Computed values

Task: estimate the revPBE result for CsCdAuS2 (space group Cmme).
Answer: ΔHf -0.73 eV per atom

Q: What does PBE+U give for NdVO4 (space group I41/amd)?
A: The ΔHf is -3.15 eV per atom.

Q: What does r²SCANh give for Fe2MnGa (space group Fm-3m)?
A: The ΔHf is -0.03 eV per atom.

Experimentally, K2B4O7 (phase not stated) has a formation enthalpy of -796.9 kcal/mol (polycrystal, 298 K, solution calorimetry).
Task: estimate the vdW-DF2 result for K2B4O7 (space group P-1).
Answer: ΔHf -2.59 eV per atom

As measured, UAs2 (P4/nmm) has a formation enthalpy of -251 kJ/mol (298 K).
Task: estimate the optB88-vdW result for UAs2 (space group P4/nmm).
Answer: ΔHf -0.71 eV per atom

Q: What does PBE+D3 give for Cr2GaC (space group P63/mmc)?
A: The ΔHf is -0.17 eV per atom.

Experimentally, LaSe (Fm-3m) has a formation enthalpy of -398.5 kJ/mol (298 K).
Q: What does BEEF-vdW, with its ensemble's spread give for rock-salt LaSe (space group Fm-3m)?
A: The ΔHf is -1.98 eV per atom.

In experiments on ZnSnP2 (I-42d), the formation enthalpy is -86.6 kJ/mol.
Q: What does BLYP give for chalcopyrite ZnSnP2 (space group I-42d)?
A: The ΔHf is -0.23 eV per atom.

Q: What does optB88-vdW give for orthorhombic LiGaSe2?
A: The ΔHf is -0.94 eV per atom.

Q: What does vdW-DF2 give for Rh2TiSn (space group I4/mmm)?
A: The ΔHf is -0.56 eV per atom.

Task: estimate the LAK result for full-Heusler Ru2VSi.
Answer: ΔHf -0.65 eV per atom

Task: estimate the r²SCAN result for Tl2TeI6 (space group P21/c).
Answer: ΔHf -0.45 eV per atom

Q: What does GGA-PBEsol give for TlHgCl3 (space group Pnma)?
A: The ΔHf is -0.81 eV per atom.

Experiment gives PbWO4 (I41/a) a formation enthalpy of -1121 kJ/mol (298 K, Kubaschewski's thermochemical tables).
Task: estimate the LDA result for scheelite-type PbWO4 (space group I41/a).
Answer: ΔHf -2.16 eV per atom

Experimentally, FeOCl (Pmmn) has a formation enthalpy of -408.4 kJ/mol (rhombic, 298 K).
Task: estimate the vdW-DF-cx result for FeOCl (space group Pmmn).
Answer: ΔHf -1.14 eV per atom

In the lab, ZnS (sphalerite, F-43m) shows a formation enthalpy of -205.98 kJ/mol, or -1.0674 eV/atom (298.15 K).
Q: What does r²SCAN give for wurtzite ZnS (space group P63mc)?
A: The ΔHf is -0.98 eV per atom.